Simulation summary

CdGa4Sb4Se (space group Pmn21) by r2SCAN+rVV10 => volume 28.4 Å³ per atom
CaFeO3 (space group P21/c) by DFT-HSE06 => volume 10.6 Å³ per atom
tetragonal Zn2SeS (space group I-42d) by DFT-r2SCAN => volume 21.1 Å³ per atom
CsCa(N3)3·H2O (space group P-1) by DFT-r2SCAN => volume 15.1 Å³ per atom
NaCrSi2O6 pyroxene by r2SCAN+U => volume 10.5 Å³ per atom [experiment: volume 10.50 Å³/atom (297 K, diffraction)]
Tl2MnSnTe4 (space group I-42m) by DFT-HSE06 => volume 33.4 Å³ per atom [experiment: volume 31.72 Å³/atom (175 K, diffraction)]
monoclinic Ag2Au2In (space group C2/c) by DFT-r2SCAN => volume 18.2 Å³ per atom
rhombohedral rubidium tin trichloride (RbSnCl3) (space group R3c) by r2SCAN+rVV10 => volume 31.7 Å³ per atom